Simulation summary

Ir₂PtAl₃ (P4/mmm) by r2SCAN => volume 13.8 Å³/atom
ordered Rb₂S₀.₅Se₀.₅ (P4/mmm) by PBEsol => volume 39.7 Å³/atom
CuIn3 (P21/m) by r2SCAN => volume 21.6 Å³/atom
SrTiO₃ (strontium titanate) (R-3) by rigid-ion Morse (force field) => volume 13.7 Å³/atom [experiment: SrTiO3 (Pm-3m): volume 11.91 Å³/atom (diffraction)]
Au5Cu4 (I4/mmm) by r2SCAN => volume 15.0 Å³/atom
C₄N₂H₁₂Cl (P2₁/c) by r2SCAN => volume 8.6 Å³/atom [experiment: volume 8.97 Å³/atom (100 K, diffraction)]
Ta₂Nb₃Ni (R-3m) by PET-OMat-S (machine-learned potential) => volume 17.5 Å³/atom
Ni₆In₂N (Fm-3m) by PBEsol => volume 11.7 Å³/atom
SnPtTe₄ (P-1) by LDA => volume 27.0 Å³/atom
Cs₂MgMnF₆ (P4/mmm) by PBEsol => volume 15.2 Å³/atom
Pt₂Ni₂Cu₅Al (C2) by r2SCAN => volume 12.3 Å³/atom
Ca₂NCl (calcium nitride chloride) (P6₃/mmc) by r2SCAN => volume 19.0 Å³/atom
Sr₅Nb₄O₁₅ (P-3m1) by MACE-MPA-0 (machine-learned potential) => volume 13.9 Å³/atom [experiment: Sr5Nb4O15 (P-3c1): volume 13.30 Å³/atom (293 K, diffraction)]
Ba₄SrMg₃Si₄ (Pm) by PBEsol => volume 28.7 Å³/atom
RuPdAs (F-43m) by r2SCAN => volume 15.8 Å³/atom
Ir₄Ru₅ (I4/mmm) by PET-OMat-S (machine-learned potential) => volume 14.1 Å³/atom